First-principles data

YWP3 (Cmcm) / DFT (r2SCAN) / formation energy -0.4 eV/atom
InAu3O6 (P-1) / DFT (LDA) / theoretical smallest direct gap 1.071 eV
Pd2SnS6 (C2/m), on the lattice of Pd2GeS6 / DFT-PBEsol / hole mass (harmonic mean over directions) 0.866 m_e
HfTi2Cr2N5 (R3m), biaxially strained by +0.8% in the (0001) plane / DFT-PBEsol / density of states within about 0.2 eV of the Fermi level 0.416 states/eV per atom / spin polarisation near the Fermi level 8.39 % / largest spin moment on one atom 2.196 μB / energy relative to the unstrained cell 1.911 meV/atom / mean in-plane stress, positive in tension 4.186 GPa
Mg2CdZnS4 (P3m1), +1.2% biaxial strain in the (0001) plane / DFT (r2SCAN) / volume 23 Å³/atom
epsilon-indium monoselenide (P-6m2), uniaxial [11-20] strain of +3.6%, laterally clamped / rev-vdW-DF2 / theoretical band gap 0.0 eV [measured: unstrained InSe (P-6m2): band gap 1.31 eV (4 K, near-band-edge photoluminescence peak)]
Mg2TaO3 (P-3m1) / hybrid DFT (HSE06) (remark: doubtful: it includes the strain energy of another functional's geometry) / formation energy -2.4 eV/atom
ordered MoSn0.5Si0.5 (R3m) / DFT (r2SCAN) / density of states within about 0.2 eV of the Fermi level 0.737 states/eV per atom / mean Fermi velocity 3.560 10⁵ m/s
Ca2MnSe3 (Cmcm), spins ferromagnetic / DFT (LDA) / largest spin moment on one atom 4.019 μB
C2H6Zn (P2_1/c), at a pressure of 8 GPa / PET-OMat-S+D3(BJ) (machine-learned potential) / volume 7 Å³/atom
NbSn2PtTe7Se (Pm), uniaxially strained by -1.5% along [001] / hybrid DFT (HSE06) / theoretical band gap 0.0 eV
fluorite-type silica / ωB97X / theoretical band gap 9.0 eV [measured: SiO2 (phase not stated): band gap 8.95 eV]
InAl5PAs5 (P3m1) / hybrid DFT (HSE06) / theoretical smallest direct gap 1.883 eV / hole mass (harmonic mean over directions) 0.309 m_e
ordered MgTe0.375Se0.625 (Cm) / rVV10 / hole mass (harmonic mean over directions) 0.419 m_e
ordered LiSrAs0.75P0.25 (Pm), at a pressure of 2 GPa / hybrid DFT (HSE06) / volume 22 Å³/atom
CrV2NbN4 (I-4m2) / DFT (r2SCAN) / volume 10 Å³/atom